DFT results

r2SCAN0 predicts that arsenic replacing sulfur (AsS) in KS2Y in R-3m (with 7.14% arsenic) has a computed energy gap between occupied and unoccupied states of 2.042 eV, a total magnetization of the cell of 1 μ_B and a maximum spin magnetic moment on a single atom of 0.355 μ_B.
PBE gives O4VW(010) surface in Cmmm (10.3 Å thick film) a nearest-neighbor distance averaged over all atoms of 1.943 Å, a film thickness (nucleus to nucleus) of 9.667 Å and a minimum distance between any two atoms of 1.865 Å.
PBE predicts that antimony replacing germanium (SbGe) in GeSSe in P3m1 (1 out of 9) (remark: doubtful: it includes the strain energy of another functional's geometry) has a substitutional energy of 0.0 eV.
LDA predicts that HfZrCo2Ni2Si4 in C2/m has a formation energy per atom of -0.9 eV atom⁻¹.
WC predicts that N substituting for O (site 3 of 4) in HfSn3O8 in P2/m (12.5% N) has a total magnetization of the cell of 1 μ_B and a maximum spin magnetic moment on a single atom of 0.634 μ_B.
HSEsol gives the (0001) surface of α-quartz SiO2 in P3221 (5.5 Å film) an E_vac − E_VBM of 9.5 eV. In the lab, SiO2 (amorphous) shows an ionisation energy of 9.4 eV.
PBEsol gives the (10-10) surface of wurtzite ZnO in P63mc (11.2 Å film) a CBM depth below vacuum of 5.0 eV. In experiments on it, the electron affinity is 4.6 eV ((10-10) face).
vdW-DF-cx gives a neutral vacant oxygen site (VO) (site 4 of 5) in B-type O3Sc2 (supercell size: 30 atoms) a computed width of the largest electronic gap close to EF of 2.225 eV and a computed energy gap between occupied and unoccupied states of 1.004 eV. Experimentally, undoped O3Sc2 (bixbyite, Ia-3) has a band gap of 6.3 eV.
PBE predicts that a neutral vacant nitrogen site (VN) (site 8 of 8) in ordered Ge1.5Si1.5N4 in Cc (supercell size: 28 atoms) has a mean radial displacement of the defect's first coordination shell (positive outward) of -0.062 Å and a maximum host-atom displacement Δr_max of 0.146 Å.
r2SCAN+rVV10 gives a two-dimensional structure of PtS2Se2Sn in P2/m (1L) a formation energy per atom of -0.5 eV atom⁻¹.
PBE+D3(BJ) predicts that a neutral O interstitial in InGa3S4 in P3m1 (32-atom cell, from the pure elements) has a formation enthalpy of -2.2 eV.
SevenNet-0 (machine-learned potential) predicts that AgCuIn4 in I422 has a V/N of 22 Å³/atom.
r2SCAN gives ordered Mo0.5W0.5N(11-20) surface in P-6m2 (4.3 Å thick film) a DOS within ~0.2 eV of EF of 0.621 states/eV per atom.
PBEsol predicts that a neutral Se vacancy (site 3 of 3) in a sheet of Ge2SSe3 (36-atom cell) (remark: doubtful) has a WF of 5.3 eV.
r2SCAN gives InTi in Imma (remark: doubtful: it includes the strain energy of another functional's geometry) a formation energy per atom of -0.2 eV atom⁻¹.
PBEsol gives C3Ge2Si4Sn(100) surface in I-4m2 (6.9 Å thick film) a DOS within ~0.2 eV of EF of 0.224 states/eV per atom.
AM05 predicts that neutral interstitial hydrogen (H_i) in face-centered cubic Pd (27-atom cell, chemical potentials of the pure elements) (remark: doubtful: it includes the strain energy of another functional's geometry) has a formation enthalpy of -0.4 eV.
r2SCAN gives AgBa2F6Li in Fm-3m an effective mass of electrons of 0.52 m0.
Stillinger-Weber (force field) predicts that HgTe6Zn5(010) surface in Cm (19.5 Å thick film) has an E_surf of 0.7 J m⁻².
PET-OMat-S (machine-learned potential) predicts that a neutral vacant sulfur site (VS) in a sheet of SSeW (36-atom cell, chemical potentials of the pure elements) has a formation enthalpy of 3.3 eV.
PBEsol predicts that ordered NiAs0.5Sb0.5 in P-6m2 has a cell parameter a of 3.762 Å and a unit-cell edge length c of 5.023 Å.
PBEsol predicts that Al2CuMg in Cmcm has a V/N of 16 Å³/atom. In experiments on Al2CuMg (Cmcm), the volume is 16.55 Å³/atom (diffraction).
PBEsol predicts that GaIn2Sb3 in P3m1 has a cell parameter a of 4.517 Å and a unit-cell edge length c of 11.08 Å.
PBE gives a two-dimensional structure of CNb2S2 a DOS within ~0.4 eV of EF of 0.273 states/eV per atom.